Simulation summary

PBE+D3(BJ) run on rock-salt NaH, (001) in-plane biaxial strain of +1% finished: volume = 13.5 Å³/atom; vs experimental value: unstrained NaH (Fm-3m): volume 14.53 Å³/atom (diffraction)
PET-MAD-S 1.6 (machine-learned potential) run on OsSb2 (space group Pnnm) finished: volume = 21.8 Å³/atom; vs experimental value: volume 20.95 Å³/atom (diffraction)